{"formula": "TaTiSi4", "sg": "P21/m, monoclinic", "case": "(010) surface, 3.6 Å film", "xc": "RPBE", "average DOS within approximately ±0.2 eV of the Fermi level [states/eV per atom]": 0.556}
{"formula": "Ni2Ge", "sg": "Pnma, orthorhombic", "case": "(010) surface, 7.7 Å film", "xc": "DFT (PBE)", "average DOS within approximately ±0.2 eV of the Fermi level [states/eV per atom]": 0.660}
{"formula": "Ta2HfC3", "sg": "P2/m, monoclinic", "xc": "DFT (PBEsol)", "average DOS within approximately ±0.4 eV of the Fermi level [states/eV per atom]": 0.279}
{"formula": "Ag", "sg": "Fm-3m", "case": "(001) surface, 10.1 Å film", "xc": "rev-vdW-DF2", "average DOS within approximately ±0.2 eV of the Fermi level [states/eV per atom]": 0.244}
{"formula": "Ca2N", "sg": "R-3m", "case": "(11-20) surface, 8.9 Å film", "xc": "CHGNet 0.3.0 (machine-learned potential)", "surface energy per unit area [J m⁻²]": 0.59}
{"formula": "Mo2S3Se", "sg": "P3m1, trigonal", "case": "neutral S on the Se site, 24-atom cell", "experiment": "Mo2S3Se (alloy, P63/mmc): optical gap 1.79 eV (1 layer, photoluminescence)", "xc": "HSE06@PBE", "calculated largest Eg near the Fermi energy [eV]": 1.244, "calculated energy gap between occupied and unoccupied states [eV]": 1.244}
{"formula": "InGa2Al2Sb5", "sg": "R3m", "case": "(11-20) surface, 4.4 Å film", "xc": "DFT (PBEsol)", "EA [eV]": 3.79}
{"formula": "AlYO3", "sg": "R32, rhombohedral", "experiment": "AlYO3 (Pnma): bulk modulus 192 GPa (isothermal equation of state from diffraction to 8.8 GPa)", "xc": "DFT (PBEsol)", "bulk modulus B [GPa]": 182}